Computed values

rhombohedral graphite (C) in R-3m, sheet, 4 layers | rVV10 | work function φ: 4.33 eV [lab value: C (graphene, P63/mmc): work function 4.6 eV (monolayer)]
MgCd$_{3}$Zn$_{2}$O$_{6}$ in #156, Cu$_{Zn}$ (site 2 of 2), 25% Cu doping | PBEsol (remark: doubtful: the moment doesn't fit the electron count, so bands are partly filled on this k-mesh) | net magnetic moment of the simulation cell (spin only): 0.811 Bohr magnetons | max. atomic spin moment m$_{s}$: 0.456 Bohr magnetons
zinc-blende TiC in #216, (110) surface plane, 14.9 Å slab | HSE06 | electron affinity (EA): 3.10 eV
In$_{3}$Al$_{2}$P$_{5}$ in #119, (100) surface plane, 4.0 Å slab | r²SCAN | calculated E$_{g}$^dir: 1.993 eV [lab value: In3Al2P5 (alloy, P63mc): band gap 2.23 eV (nanostructure, 300 K, photoluminescence)]
LiMgN in Pnma, (001) surface, 12.5 Å film | HSE06@PBE | calculated E$_{g}$^dir: 1.542 eV [lab value: bulk LiMgN (alloy, Fm-3m): band gap 3.3 eV]
InGaTe$_{5}$ in #82 | PBEsol | polycrystalline longitudinal sound velocity: 2.662 km/s | shear sound speed (polycrystalline): 1.664 km/s | Debye characteristic temperature from elastic data: 172.5 K
NaI in Fm-3m, Se substituting for I, 1 in 16 | PBE | net magnetic moment of the simulation cell (spin only): 1 Bohr magnetons | max. atomic spin moment m$_{s}$: 0.294 Bohr magnetons
PbSiC$_{2}$ in #156, neutral V$_{Pb}$ (site 2 of 3), cell size N$_{atoms}$ = 36 | PBEsol (remark: doubtful: the moment doesn't fit the electron count, so bands are partly filled on this k-mesh) | net magnetic moment of the simulation cell (spin only): 2.25 Bohr magnetons | max. atomic spin moment m$_{s}$: 0.227 Bohr magnetons